Simulation summary

* SrScTe3 (space group C2/m): PET-OMat-S (machine-learned potential) elastic Debye temperature 175.6 K
* AlIn2YN4 (space group Cmmm), at the lattice parameters of ScIn2AlN4: HSE12s computed smallest direct gap 2.154 eV
* MnAgO2 (space group C2/m), +1% biaxial strain parallel to (100): r2SCAN (remark: not the ground state) volume 12.6 Å³ per atom
* Hg3Ti2Hf (space group P4/mmm): PET-OMat-S (machine-learned potential) volume 19.7 Å³ per atom
* AuMoZr2 (space group Fm-3m), +3% biaxial strain parallel to (001): HISS (remark: without LO-TO splitting) top optical phonon 210 cm⁻¹
* Ru2Sc3Mg (space group P4/mmm): OFR2 energy of formation -0.45 eV per atom
* Rb2KTlBr4 (space group P2/m): MACE-MPA-0 (machine-learned potential) bulk modulus 13 GPa
* WYO4 (space group Cmmm): PBEsol (remark: without LO-TO splitting) top optical phonon 795 cm⁻¹
* HfPd2Ag (space group P4/mmm): r2SCAN density of states within about 0.2 eV of the Fermi level 0.694 states/eV per atom, mean Fermi velocity 4.207 10⁵ m/s
* Cu2ZrS3 (space group C2/m): PET-OMAD-S+D3(BJ) (machine-learned potential) bulk modulus 70 GPa
* scheelite-type MoCaO4: PBEsol lattice constant a 5.210 Å, lattice constant c 11.31 Å, density 4.329 g/cm³, mean distance to the nearest neighbour 1.887 Å, mean distance from Ca to its 8 nearest neighbours 2.439 Å [lab value: a = 5.226, c = 11.43 Å (scheelite, 298 K, X-ray diffraction), density = 4.256 g/cm³ (scheelite, 298 K, X-ray diffraction)]
* CuO (space group P4_2/mmc): r2SCAN (remark: without LO-TO splitting) top optical phonon 537 cm⁻¹ [lab value: CuO (monoclinic (tenorite), C2/c): highest zone-centre phonon = 625 cm⁻¹ (powder, 300 K, Raman spectroscopy)]
* Li2KAsS4 (space group I-42m): PET-MAD-S 1.6 (machine-learned potential) energy of formation -1.03 eV per atom
* Sn3Rh3Zr3Li2Na (space group Imm2), at 9 GPa: PBEsol volume 15.8 Å³ per atom
* W2InScN6 (space group Pm): r2SCAN volume 14.1 Å³ per atom
* LuBa2AsO6 (space group Fm-3m): BLYP volume 14.4 Å³ per atom
* AlBa3O4F (space group I4/mcm): vdW-DF3-opt2 volume 16.6 Å³ per atom
* TlNaTeBr4Cl2 (space group C2): HSE12 lowest optical phonon at the zone centre (negative if imaginary) 16.73 cm⁻¹
* PtTe2 (space group P-3m1), +0.5% uniaxial strain parallel to [11-20]: PET-OMat-S (machine-learned potential) energy relative to the unstrained cell 0.220 meV/atom, uniaxial stress, positive in tension 0.515 GPa
* RbKHgTe (space group F-43m): PBEsol volume 35.9 Å³ per atom
* Ga2InSe2 (space group R3m): SG4 computed band gap 0.00 eV
* Ag2CuCoPb4N2 (space group I4/mmm): HSE06 density of states within about 0.2 eV of the Fermi level 0.329 states/eV per atom
* Ge4SSe3 (space group Pmmm): r2SCAN bulk modulus 64 GPa
* ZnCuY2P2O2 (space group P-4m2): BEEF-vdW volume 16.3 Å³ per atom